Calculated properties

Al₂BaSi₂ (I4/mmm)
functional: r2SCAN
crystal density: 3.57 g/cm3
E_hull (compound itself excluded from the hull): 12 meV per atom
energy of cohesion: 4.07 eV per atom
total DOS at the Fermi energy: 0.19 per eV per atom

bromine monochloride (Cmcm)
functional: HSE06
calculated band gap: 2.95 eV

Te₄Zr₃ (P2/m)
functional: r²SCAN+D4
net magnetization: 0.00 μ_B/atom

ScOF (R-3m)
functional: r²SCAN, of the electrons alone, at long wavelengths
Δn: 0.108
n: 1.920

BeK₂O₁₀Si₄ (P2₁/c)
functional: HSE06
calculated band gap: 6.57 eV

BaBrN₃ (P2₁/m)
functional: r2SCAN
frequency of the highest optical mode at q = 0 neglecting LO–TO splitting: 2135 cm^-1
Raman shift of the strongest line from 120 to 400 cm⁻¹: 193 cm^-1
Raman scattering efficiency of the strongest peak in the 120–400 cm⁻¹ range: 279.2 10⁻⁹ per cm and steradian
combined scattering efficiency of all Raman peaks from 120 to 400 cm⁻¹ (longitudinal optical phonons omitted): 613.4 10⁻⁹ per cm and steradian
fraction of the full spectrum's integrated Raman intensity due to the strongest line from 120 to 400 cm⁻¹: 35 %

Ag₃CsNa₂P₂ (R3̄m)
functional: optB86b-vdW
E_form: -0.31 eV per atom

B2 iron rhodium (Pm3̄m)
functional: PBEsol
cell volume per atom: 12.8 Å3/atom
measured: volume 13.41 Å³/atom (diffraction)

Cs4ZnGe3Cl12 (R3m)
functional: r²SCAN+rVV10
max. k_t²: 38.5 %
maximum longitudinal piezoelectric constant e33: 1.09 C/m2
max. clamped-film piezoelectric constant e31,f: 0.70 C/m2
maximum piezoelectric energy-harvesting FOM (e31,f)²/(ε_0ε_r): 2.9 GPa
piezoelectric d coefficient for hydrostatic loading: 62.9 pC/N
minimum principal converse piezoelectric coefficient d with the field along the polar axis: 13.2 pC/N

AsLiTe₂ (C2/c)
functional: r²SCAN+rVV10
net magnetization: 0.00 μ_B/atom

CrF₄Li (Cmmm)
functional: harmonic phonons (r²SCAN+U, with PBE+U's Born charges)
softest zone-centre optic mode frequency (r²SCAN+U, negative when imaginary): 70 cm^-1
ω_max(Γ) (r2SCAN+U, no LO-TO splitting): 568 cm^-1
lowest phonon frequency at cell-doubling wave vectors (r2SCAN+U, negative if imaginary): 77 cm^-1
frequency of the most unstable phonon mode from r²SCAN+U (negative, or 0 if all modes are stable): 0 cm^-1
maximum phonon frequency ω_max calculated with r²SCAN+U: 702 cm^-1
⟨ωph⟩ (r2SCAN+U): 331 cm^-1

NPtSr (P4/mmm)
functional: r2SCAN
cell volume per atom: 19.0 Å3/atom

BGaS₂ (P3m1)
functional: rev-vdW-DF2
cell volume per atom: 17.4 Å3/atom

Nb₂O₇Te (P2₁/c)
functional: r²SCAN+D4
lowest zone-center optical phonon frequency: 30 cm^-1
highest Γ-point phonon frequency including LO–TO splitting: 946 cm^-1
minimum eigenvalue of the static dielectric tensor: 15.30

BiLiO₂ (Pmn2₁)
functional: r²SCAN, averaged at 300 K
avg. mh*: 0.75 mₑ

Mg₂Se₅Zn₃ (R3m)
functional: PBE
cell volume per atom: 24.9 Å3/atom

NaLi2TaSe4 (I-42m)
functional: r2SCAN
crystal density: 4.11 g/cm3
energy of cohesion: 3.96 eV per atom

H₆HfNa₂ (P6̄2m)
functional: HSE06
calculated band gap: 4.70 eV

o-holmium manganite
functional: r2SCAN
remark: 4f moments left out
net magnetization: 0.00 μ_B/atom

Ca₂Rh₂Zn (C2/c)
functional: r2SCAN
width of the spectral range with hyperbolic behavior: 0.00 eV
CIELAB chroma: 1
lightness index L*: 76
colour coordinate a*: 0.00
CIELAB yellow-blue coordinate b*: 1
plasma energy (minimum over polarisation directions): 2.42 eV

NaCl-type AsPa
functional: r2SCAN
crystal density: 10.52 g/cm3
E_hull (compound itself excluded from the hull): -166 meV per atom
energy of cohesion: 5.83 eV per atom
total DOS at the Fermi energy: 0.82 per eV per atom

AgC₂K (P4/mmm)
functional: HSE06
calculated minimum direct energy gap: 3.58 eV

AsB₅Ca (P4mm)
functional: r²SCAN, from the optical spectrum
free-carrier plasma energy: 5.48 eV

Lu2Mn3Al (R-3m)
functional: r2SCAN
net magnetization: 0.00 μ_B/atom

Li2CaTa2O7 (I4/mmm)
functional: r2SCAN
m*_DOS,e: 1.20 mₑ
minimum directional electron effective mass: 0.31 mₑ
CB to CB+1 separation ΔE at the CBM k-point: 0.14 eV
hole density-of-states effective mass: 4.26 mₑ
hole effective mass in the lightest direction: 2.34 mₑ
largest principal effective mass of holes: 5.48 mₑ

BIn₃S₃ (P2₁/m)
functional: r2SCAN
cell volume per atom: 26.9 Å3/atom

Rb2SnBr6 (P-3m1)
functional: r²SCAN+rVV10
net magnetization: 0.00 μ_B/atom

vanadium pentoxide (Fdd2)
functional: r²SCAN+rVV10
crystal density: 2.69 g/cm3
energy of cohesion: 5.87 eV per atom
measured: V2O5 (Pmmn): cohesive energy 5.6292 eV per atom (0 K); V2O5 (α, Pmmn): density 3.4 g/cm³

Mg₂NaPd₂Pt (P4/mmm)
functional: phonons alone in r²SCAN, at 300 K
electron λ_mfp (300 K, r2SCAN): 38.2 nm

Ba2HfO4 (Pnma)
functional: r2SCAN
electronic contribution to the dielectric constant: 3.14
lowest zone-center optical phonon frequency: 21 cm^-1
highest Γ-point phonon frequency including LO–TO splitting: 722 cm^-1

C₂IrY₂ (I4/mmm)
functional: r²SCAN+rVV10
largest principal plasma frequency: 4.12 eV
ħω_p,max − ħω_p,min: 1.27 eV

I₄O₂₀Rb₂U₃ (P1̄)
functional: r2SCAN
total (electronic + ionic) dielectric constant: 13.1